* Nb<sub>3</sub>Ta<sub>3</sub>HfC<sub>7</sub> in No. 160, under 2.5 GPa: GGA-PBEsol V/N 11.1 A^3/atom
* K2ZnS2 in Ibam, #72: PET-OMAD-S (machine-learned potential) V/N 25.5 A^3/atom
* GeSi<sub>10</sub>C<sub>3</sub> in No. 160: rev-vdW-DF2 V/N 17.0 A^3/atom
* Al4AsP3S8Se8 in C2: GGA-PBEsol V/N 24.1 A^3/atom
* La3Ag3Bi4 in I-43d: GGA-PBEsol V/N 27.0 A^3/atom
* Al<sub>3</sub>Zr<sub>2</sub> in No. 43, (001) plane strained biaxially by -2%: MS-B86bl V/N 18.3 A^3/atom
* Heusler SnCuNi<sub>2</sub>, +1.5% uniaxial strain parallel to [001]: GGA-PBEsol V/N 12.8 A^3/atom [experimental value: unstrained SnCuNi2 (Fm-3m): volume = 13.05 Å³/atom (diffraction)]
* ZnPdY<sub>2</sub>O<sub>6</sub> in No. 148: MACE-MPA-0 (machine-learned potential) V/N 12.3 A^3/atom
* Nb<sub>2</sub>Ti in No. 63, (100) plane strained biaxially by +2%: HSE V/N 17.8 A^3/atom
* Se<sub>2</sub>I in No. 12: DFT-LDA V/N 29.1 A^3/atom
* Ge6Se5Te in C2/m: WC V/N 23.3 A^3/atom
* PdNi2B in Cmcm, -0.5% biaxial strain in the (001) plane: r²SCAN V/N 10.3 A^3/atom
* AlAs6GaIn4 in Cm, +1.6% biaxial strain in the (001) plane: PET-MAD-S 1.6+D3(BJ) (machine-learned potential) V/N 26.6 A^3/atom
* TlKMg<sub>2</sub>Cs<sub>2</sub>Te<sub>4</sub> in No. 8: HSE V/N 43.1 A^3/atom
* Sc3CuO in Cmcm: GGA-PBEsol V/N 15.7 A^3/atom
* C<sub>6</sub>H<sub>8</sub>N<sub>2</sub>O<sub>2</sub> in No. 14, under 2 GPa: HSE06+D3 V/N 7.8 A^3/atom [experimental value: C6H8N2O2 (P21/c) at ambient pressure: volume = 9.31 Å³/atom (293 K, diffraction)]
* SrB<sub>6</sub> in No. 221, -0.75% uniaxial strain parallel to [110]: r2SCAN+D3(BJ) V/N 10.4 A^3/atom
* Cd<sub>3</sub>PbSe<sub>2</sub>S<sub>2</sub> in No. 1, P1 ordering, 50% unlike pairs: GGA-PBEsol V/N 26.4 A^3/atom
* Li<sub>6</sub>Si in No. 166: r2SCAN+rVV10 V/N 16.6 A^3/atom
* TiTa<sub>2</sub>O<sub>6</sub> in No. 12, C2/m ordering, 33% unlike pairs: GGA-PBEsol (remark: doubtful) V/N 11.3 A^3/atom
* TaW5 in C2/m: GGA-PBEsol V/N 15.9 A^3/atom
* Ti<sub>2</sub>PbSr<sub>3</sub>O<sub>9</sub> in No. 164: MS-PBEl V/N 13.3 A^3/atom
* Zn<sub>5</sub>CdSe<sub>4</sub>Te<sub>2</sub> in No. 157, (0001) plane strained biaxially by -1.6%: GGA-PBEsol V/N 24.6 A^3/atom
* Zn<sub>5</sub>CoZr in No. 123: MACE-MPA-0 (machine-learned potential) V/N 16.3 A^3/atom
* TiHf<sub>2</sub>SiO<sub>8</sub> in No. 35, (001) plane strained biaxially by -2%: SevenNet-0 (machine-learned potential) V/N 10.7 A^3/atom
* BiSbSe<sub>2</sub>Te in No. 156: r2SCAN+rVV10 V/N 30.5 A^3/atom
* CuAu3Ag2In4Sn2 in Amm2: GGA-PBEsol V/N 21.9 A^3/atom
* Hf<sub>2</sub>O<sub>3</sub> in No. 12, +1.5% uniaxial strain parallel to [010]: r²SCAN V/N 12.9 A^3/atom
* CdInAlSe4 in I-4: GGA-PBEsol V/N 27.0 A^3/atom
* Pt<sub>2</sub>RhFe<sub>5</sub> in No. 139, (001) plane strained biaxially by +2%: MACE-MPA-0 (machine-learned potential) V/N 13.6 A^3/atom
* In3Al2BAs6 in P3m1: MACE-MPA-0 (machine-learned potential) V/N 24.9 A^3/atom
* BiIn2YTe6 in Cm: rev-vdW-DF2 V/N 33.4 A^3/atom